First-principles data

r2SCAN gives LuMn2O6 (P-31m) a stiffness matrix element C13 of 124.7 GPa, a stiffness matrix element C33 of 221.0 GPa, a stiffness matrix element C44 of 93.73 GPa, a largest atomic spin magnetic moment of 2.313 μ_B, a Poisson's ratio from the Hill-averaged bulk and shear moduli of 0.308 and an aggregate compressional wave velocity VP of 6.638 km s⁻¹.
PBEsol gives NiRh2 (I4/mmm) a stiffness matrix element C13 of 213.7 GPa, a stiffness matrix element C33 of 363.2 GPa, a stiffness matrix element C44 of 183.5 GPa, a direction-averaged Drude plasma frequency of 7.594 eV, an ab-plane unscreened plasma frequency of 7.557 eV and a Drude ħω_p (c-axis component) of 7.667 eV.
PBEsol predicts that CuKNa4O2Se (P4/mmm) has a stiffness matrix element C13 of 17.25 GPa, a stiffness matrix element C33 of 89.68 GPa, a stiffness matrix element C44 of 9.36 GPa, a Poisson's ratio from the Hill-averaged bulk and shear moduli of 0.289, an aggregate compressional wave velocity VP of 4.595 km s⁻¹ and an aggregate shear-wave velocity VS of 2.504 km s⁻¹.
PBEsol predicts that InAl3P2Sb2 (R3m) has a stiffness matrix element C13 of 34.42 GPa, a stiffness matrix element C33 of 121.9 GPa, a stiffness matrix element C44 of 27.59 GPa, a Poisson's ratio from the Hill-averaged bulk and shear moduli of 0.280, a hardness (Vickers, empirical estimate) of 4.846 GPa and an aggregate compressional wave velocity VP of 5.115 km s⁻¹.
PBEsol predicts that CdPbS3Sn (P3m1) has a stiffness matrix element C13 of 52.56 GPa, a stiffness matrix element C33 of 92.79 GPa, a stiffness matrix element C44 of 32.15 GPa, a Poisson's ratio from the Hill-averaged bulk and shear moduli of 0.327, an aggregate compressional wave velocity VP of 3.999 km s⁻¹ and an aggregate shear-wave velocity VS of 2.030 km s⁻¹.
PBEsol gives Al2CaO6Zr (R3) a stiffness matrix element C13 of 74.99 GPa, a stiffness matrix element C33 of 227.0 GPa, a stiffness matrix element C44 of 88.74 GPa, a Poisson's ratio from the Hill-averaged bulk and shear moduli of 0.258, an aggregate compressional wave velocity VP of 7.983 km s⁻¹ and an aggregate shear-wave velocity VS of 4.562 km s⁻¹.
rVV10 predicts that Se2Te2VW (P3m1) has a stiffness matrix element C13 of 13.03 GPa, a stiffness matrix element C33 of 51.62 GPa, a stiffness matrix element C44 of 10.48 GPa, a largest atomic spin magnetic moment of 0.882 μ_B and a Poisson's ratio from the Hill-averaged bulk and shear moduli of 0.260.
PBEsol gives SrCO3 (strontium carbonate) (R3m) a stiffness matrix element C13 of 31.52 GPa, a stiffness matrix element C33 of 53.01 GPa, a stiffness matrix element C44 of 22.54 GPa, a Poisson's ratio from the Hill-averaged bulk and shear moduli of 0.262, an aggregate compressional wave velocity VP of 5.033 km s⁻¹ and an aggregate shear-wave velocity VS of 2.860 km s⁻¹. In experiments on SrCO3 (Pnma), the longitudinal speed of sound is 5.3 km/s (isotropic average from Brillouin elastic constants) and the transverse speed of sound is 2.8 km/s (isotropic average from Brillouin elastic constants).
PBEsol predicts that AlCuNi2 (I-4m2) has a stiffness matrix element C13 of 161.7 GPa, a stiffness matrix element C33 of 233.4 GPa, a stiffness matrix element C44 of 110.5 GPa, a direction-averaged Drude plasma frequency of 5.456 eV, an ab-plane unscreened plasma frequency of 4.726 eV and a Drude ħω_p (c-axis component) of 6.680 eV.
PBEsol predicts that NbB2 (niobium diboride) (R-3m) has a stiffness matrix element C13 of 108.2 GPa, a stiffness matrix element C33 of 687.8 GPa, a stiffness matrix element C44 of 176.8 GPa, a Poisson's ratio from the Hill-averaged bulk and shear moduli of 0.256, an aggregate compressional wave velocity VP of 8.412 km s⁻¹ and an aggregate shear-wave velocity VS of 4.817 km s⁻¹.
HISS predicts that AlCrMn (I4mm) has a stiffness matrix element C13 of 128.6 GPa, a stiffness matrix element C33 of 356.9 GPa, a stiffness matrix element C44 of 147.9 GPa, a Poisson's ratio from the Hill-averaged bulk and shear moduli of 0.207, an aggregate compressional wave velocity VP of 8.033 km s⁻¹ and an aggregate shear-wave velocity VS of 4.883 km s⁻¹.
PBEsol gives Ti2GaS (R3m) a stiffness matrix element C13 of 98.78 GPa, a stiffness matrix element C33 of 182.2 GPa, a stiffness matrix element C44 of 96.59 GPa, a Poisson's ratio from the Hill-averaged bulk and shear moduli of 0.278, an aggregate compressional wave velocity VP of 6.281 km s⁻¹ and an aggregate shear-wave velocity VS of 3.482 km s⁻¹.
LDA gives IrLiSe2 (P-3m1) a stiffness matrix element C13 of 39.85 GPa, a stiffness matrix element C33 of 73.00 GPa, a stiffness matrix element C44 of 37.39 GPa, a Poisson's ratio from the Hill-averaged bulk and shear moduli of 0.246, an aggregate compressional wave velocity VP of 3.889 km s⁻¹ and an aggregate shear-wave velocity VS of 2.257 km s⁻¹.
PBEsol predicts that Mg4Se5Zn (I-4m2) has a stiffness matrix element C13 of 43.77 GPa, a stiffness matrix element C33 of 65.38 GPa, a stiffness matrix element C44 of 23.34 GPa, a Poisson's ratio from the Hill-averaged bulk and shear moduli of 0.350, an aggregate compressional wave velocity VP of 4.468 km s⁻¹ and an aggregate shear-wave velocity VS of 2.146 km s⁻¹.
PBEsol gives Hg2Mg2S5Zn (R3m) a stiffness matrix element C13 of 43.90 GPa, a stiffness matrix element C33 of 101.4 GPa, a stiffness matrix element C44 of 15.68 GPa, a Poisson's ratio from the Hill-averaged bulk and shear moduli of 0.365, an aggregate compressional wave velocity VP of 4.183 km s⁻¹ and an aggregate shear-wave velocity VS of 1.929 km s⁻¹.
HSE06 gives HfMnPdTi (P4mm) a stiffness matrix element C13 of 136.2 GPa, a stiffness matrix element C33 of 254.5 GPa, a stiffness matrix element C44 of 73.99 GPa, a Poisson's ratio from the Hill-averaged bulk and shear moduli of 0.319, an aggregate compressional wave velocity VP of 5.090 km s⁻¹ and an aggregate shear-wave velocity VS of 2.626 km s⁻¹.
PBEsol gives ZrTiAu (I4mm) a stiffness matrix element C13 of 121.1 GPa, a stiffness matrix element C33 of 180.8 GPa, a stiffness matrix element C44 of 72.73 GPa, a Poisson's ratio from the Hill-averaged bulk and shear moduli of 0.334, an aggregate compressional wave velocity VP of 4.546 km s⁻¹ and an aggregate shear-wave velocity VS of 2.268 km s⁻¹.
WC gives TiHf2O6 (P-31m) a stiffness matrix element C13 of 150.7 GPa, a stiffness matrix element C33 of 269.9 GPa, a stiffness matrix element C44 of 142.1 GPa, a Poisson's ratio from the Hill-averaged bulk and shear moduli of 0.279, an aggregate compressional wave velocity VP of 6.786 km s⁻¹ and an aggregate shear-wave velocity VS of 3.757 km s⁻¹.
HSE06 gives O8PSr3V (R3m) a stiffness matrix element C13 of 57.39 GPa, a stiffness matrix element C33 of 190.8 GPa, a stiffness matrix element C44 of 32.81 GPa, a Poisson's ratio from the Hill-averaged bulk and shear moduli of 0.312, an aggregate compressional wave velocity VP of 5.540 km s⁻¹ and an aggregate shear-wave velocity VS of 2.895 km s⁻¹.
PBEsol predicts that AlY2Zn (P4/mmm) has a stiffness matrix element C13 of 54.85 GPa, a stiffness matrix element C33 of 98.00 GPa, a stiffness matrix element C44 of 63.20 GPa, a direction-averaged Drude plasma frequency of 3.331 eV, an ab-plane unscreened plasma frequency of 3.425 eV and a Drude ħω_p (c-axis component) of 3.135 eV.
HSE06 gives HgSbAs (P3m1) a stiffness matrix element C13 of 10.98 GPa, a stiffness matrix element C33 of 5.47 GPa, a stiffness matrix element C44 of 9.18 GPa, a Poisson's ratio from the Hill-averaged bulk and shear moduli of 0.203, an aggregate compressional wave velocity VP of 1.787 km s⁻¹ and an aggregate shear-wave velocity VS of 1.090 km s⁻¹.
PBEsol gives Pb2CdSe3 (P-3m1) a stiffness matrix element C13 of 46.96 GPa, a stiffness matrix element C33 of 82.24 GPa, a stiffness matrix element C44 of 30.85 GPa, a Poisson's ratio from the Hill-averaged bulk and shear moduli of 0.323, an aggregate compressional wave velocity VP of 3.368 km s⁻¹ and an aggregate shear-wave velocity VS of 1.723 km s⁻¹.
HSEsol predicts that L10 IrTa has a stiffness matrix element C13 of 223.4 GPa, a stiffness matrix element C33 of 560.9 GPa, a stiffness matrix element C44 of 155.1 GPa, a Poisson's ratio from the Hill-averaged bulk and shear moduli of 0.325, an aggregate compressional wave velocity VP of 4.929 km s⁻¹ and an aggregate shear-wave velocity VS of 2.510 km s⁻¹.
PBEsol predicts that AlCd2LiSe4 (I-4) has a stiffness matrix element C13 of 37.39 GPa, a stiffness matrix element C33 of 58.43 GPa, a stiffness matrix element C44 of 21.44 GPa, a Poisson's ratio from the Hill-averaged bulk and shear moduli of 0.337, an aggregate compressional wave velocity VP of 3.762 km s⁻¹ and an aggregate shear-wave velocity VS of 1.867 km s⁻¹.